wurtzite boron nitride (11-20) surface, 12.8 Å film | DFT (PBE) | surface formation energy 2.2 J/m2
SnZrS4 (110) surface (space group Imma), 10.2 Å film | DFT (PBEsol) | ionization energy 6.0 eV
TiZrSr2O6 (100) surface (space group I4/m), 5.6 Å film | LDA+U | ionization energy 5.3 eV
Bi2Sb2As2Se2Te7, freestanding sheet | DFT (PBEsol) (remark: doubtful) | electron affinity χ 4.7 eV
delta′-dititanium nitride (001) surface (space group I4_1/amd), 8.8 Å film | PET-MAD-S 1.6 (machine-learned potential) | surface formation energy 2.1 J/m2
ScVSi2S2 (space group P4mm) | DFT (PBEsol) | density of states N(E) averaged over approximately E_F ± 0.4 eV 0.454 states/eV per atom
2H-MoTe2 (space group P63/mmc), sheet, 3 layers | rev-vdW-DF2 | electron affinity χ 4.2 eV; vs experimental value: MoTe2 (P63/mmc): electron affinity = 4.14 eV (film, 5.6 nm, UPS valence edge combined with the Tauc gap)
TiGeO4 (space group I41/a), neutral O vacancy, 24-atom cell | hybrid DFT (HSE06) | calculated width of the largest electronic gap close to E_F 2.508 eV | calculated occupied-unoccupied gap 2.508 eV
TaTiGe2Si2 (space group F222) | optB88-vdW | mean atomic volume 16 Å3/atom
Al4Se3S (space group P3m1), Cd_Al defect (site 2 of 4), 1 in 16 | PBE+D3 (remark: doubtful: it includes the strain energy of another functional's geometry) | energy of substitution 1.2 eV
AlB5O (space group C2/m) | SCAN | electron band mass 0.37 m_e
NiO (space group P42/mmc), (101) surface, 4.9 Å film | PBEsol+U | ionization energy 6.1 eV; vs experimental value: NiO (Fm-3m): ionisation energy = 5.4 eV